PET-OMat-S (machine-learned potential) run on NaAgCl₂ (R-3m, rhombohedral) finished: C44 = 7.28 GPa, Poisson's ratio νH in the Hill approximation = 0.378, polycrystalline longitudinal sound velocity = 3.412 km s⁻¹, S-wave velocity of the polycrystalline material = 1.512 km s⁻¹, Debye temperature from elastic constants = 179.6 K
r2SCAN+rVV10 run on fluorite-type Al2Cu (Fm-3m) finished: C44 = 71.10 GPa, Poisson's ratio νH in the Hill approximation = 0.252, polycrystalline longitudinal sound velocity = 6.824 km s⁻¹, S-wave velocity of the polycrystalline material = 3.930 km s⁻¹, Debye temperature from elastic constants = 519.8 K; vs experimental value: Al2Cu (I4/mcm): Poisson's ratio 0.34, Debye temperature 402 K (single crystal, from elastic constants, pulse-echo-overlap elastic constants at 4.2 K)
PET-OMAD-S (machine-learned potential) run on stishovite (SiO2) (P42/mnm) finished: C44 = 236.1 GPa, Poisson's ratio νH in the Hill approximation = 0.209, polycrystalline longitudinal sound velocity = 11.42 km s⁻¹, S-wave velocity of the polycrystalline material = 6.923 km s⁻¹, Debye temperature from elastic constants = 1145 K; vs experimental value: C44 252 GPa (stishovite (rutile structure), 298 K), Poisson's ratio 0.217 (stishovite), longitudinal speed of sound 11.92 km/s (stishovite, 300 K), transverse speed of sound 6.898 km/s (stishovite, 298 K, ultrasonic pulse), Debye temperature 1217 K (stishovite, 298 K, from elastic constants, from room-temperature elastic moduli)
PBE+D4 run on antifluorite Li₂Te (Fm-3m, cubic) finished: C44 = 22.49 GPa, Poisson's ratio νH in the Hill approximation = 0.218, polycrystalline longitudinal sound velocity = 3.914 km s⁻¹, S-wave velocity of the polycrystalline material = 2.351 km s⁻¹, Debye temperature from elastic constants = 275.7 K
PET-OMAD-S (machine-learned potential) run on ScSnSe2I (I-4m2) finished: C44 = 7.82 GPa, Poisson's ratio νH in the Hill approximation = 0.390, polycrystalline longitudinal sound velocity = 3.391 km s⁻¹, S-wave velocity of the polycrystalline material = 1.443 km s⁻¹, Debye temperature from elastic constants = 152.3 K
DFT-PBEsol run on MoRu₂Al (Fm-3m, cubic) finished: C44 = 119.3 GPa, Poisson's ratio νH in the Hill approximation = 0.339, polycrystalline longitudinal sound velocity = 6.370 km s⁻¹, S-wave velocity of the polycrystalline material = 3.147 km s⁻¹, Debye temperature from elastic constants = 437.6 K
PET-MAD-S 1.6+D3(BJ) (machine-learned potential) run on MgGeO₃ (R-3, rhombohedral), at the lattice parameters of MgSnO₃ finished: C44 = 47.53 GPa, Poisson's ratio νH in the Hill approximation = 0.214, polycrystalline longitudinal sound velocity = 6.497 km s⁻¹, S-wave velocity of the polycrystalline material = 3.918 km s⁻¹, Debye temperature from elastic constants = 576.8 K; vs experimental value: unstrained MgGeO3 (ilmenite structure, R-3): longitudinal speed of sound 7.97 km/s (polycrystal), transverse speed of sound 4.21 km/s (polycrystal)
PET-OMAD-S+D3(BJ) (machine-learned potential) run on ordered In₀.₅Ga₀.₅S (P6₃mc, hexagonal) finished: C44 = 13.63 GPa, Poisson's ratio νH in the Hill approximation = 0.277
PET-MAD-S 1.6 (machine-learned potential) run on hcp Ru (P63/mmc) finished: C44 = 131.4 GPa; vs experimental value: C44 181 GPa
DFT-PBEsol run on B₄PN₃ (P-43m, cubic) finished: C44 = 308.1 GPa, Poisson's ratio νH in the Hill approximation = 0.147, empirically estimated Vickers hardness = 40.38 GPa, polycrystalline longitudinal sound velocity = 13.96 km s⁻¹, S-wave velocity of the polycrystalline material = 8.978 km s⁻¹, Debye temperature from elastic constants = 1515 K
DFT-r2SCAN run on NbAs (I4₁md, tetragonal) finished: C44 = 90.08 GPa, Poisson's ratio νH in the Hill approximation = 0.267, polycrystalline longitudinal sound velocity = 6.129 km s⁻¹, S-wave velocity of the polycrystalline material = 3.458 km s⁻¹, Debye temperature from elastic constants = 440.4 K; vs experimental value: Debye temperature 450 K (Weyl semimetal phase, single crystal, calorimetric, thermal relaxation calorimetry)
MACE-MPA-0 (machine-learned potential) run on InGa3Al2Sb6 (P3m1) finished: C44 = 20.35 GPa, Poisson's ratio νH in the Hill approximation = 0.290, empirically estimated Vickers hardness = 3.563 GPa, polycrystalline longitudinal sound velocity = 4.003 km s⁻¹, S-wave velocity of the polycrystalline material = 2.178 km s⁻¹, Debye temperature from elastic constants = 230.7 K
PET-MAD-S 1.6 (machine-learned potential) run on NaAgBr₂ (P4/mmm, tetragonal) finished: C44 = 10.49 GPa, Poisson's ratio νH in the Hill approximation = 0.330, polycrystalline longitudinal sound velocity = 3.313 km s⁻¹, S-wave velocity of the polycrystalline material = 1.668 km s⁻¹, Debye temperature from elastic constants = 190.3 K
DFT-PBEsol run on Al finished: C44 = 38.88 GPa; vs experimental value: C44 28.34 GPa (single crystal, 300 K)
PET-MAD-S 1.6 (machine-learned potential) run on SrCdF₄ (P4/mmm, tetragonal) finished: C44 = 13.15 GPa
DFT-PBEsol run on Ga₃NP₂ (P3m1, trigonal) (remark: doubtful) finished: C44 = 49.70 GPa, Poisson's ratio νH in the Hill approximation = 0.275, empirically estimated Vickers hardness = 7.917 GPa, polycrystalline longitudinal sound velocity = 6.046 km s⁻¹, S-wave velocity of the polycrystalline material = 3.370 km s⁻¹, Debye temperature from elastic constants = 433.7 K
PET-OMat-S (machine-learned potential) run on ThPb₂ (P4/nmm, tetragonal) finished: C44 = 5.58 GPa, Poisson's ratio νH in the Hill approximation = 0.366
SevenNet-l3i5 (machine-learned potential) run on Hg₆SSe₅ (R3, rhombohedral), at the lattice parameters of Cd₆SSe₅ finished: C44 = 9.43 GPa, Poisson's ratio νH in the Hill approximation = 0.400, polycrystalline longitudinal sound velocity = 2.860 km s⁻¹, S-wave velocity of the polycrystalline material = 1.166 km s⁻¹, Debye temperature from elastic constants = 127.5 K
PET-OMat-S (machine-learned potential) run on Ti₂SiN (R-3m, rhombohedral) finished: C44 = 23.30 GPa, Poisson's ratio νH in the Hill approximation = 0.387, polycrystalline longitudinal sound velocity = 6.931 km s⁻¹, S-wave velocity of the polycrystalline material = 2.972 km s⁻¹, Debye temperature from elastic constants = 429.1 K
PET-OMAD-S (machine-learned potential) run on InBP2 (P3m1) finished: C44 = 44.46 GPa
MACE-MPA-0+D3(BJ) (machine-learned potential) run on MgSn₃O₄ (P4mm, tetragonal) (remark: doubtful: the cell is unstable against strain in DFT) finished: C44 = 7.87 GPa, Poisson's ratio νH in the Hill approximation = 0.332
PET-OMat-S (machine-learned potential) run on InGaAlP₃ (P3m1, trigonal) finished: C44 = 35.36 GPa
PET-OMat-S (machine-learned potential) run on SnSi5C6 (P3m1) finished: C44 = 136.2 GPa
PET-OMat-S (machine-learned potential) run on TaNbMo₂C₂ (P3m1, trigonal) finished: C44 = 86.34 GPa, Poisson's ratio νH in the Hill approximation = 0.301, polycrystalline longitudinal sound velocity = 6.176 km s⁻¹, S-wave velocity of the polycrystalline material = 3.293 km s⁻¹, Debye temperature from elastic constants = 461.8 K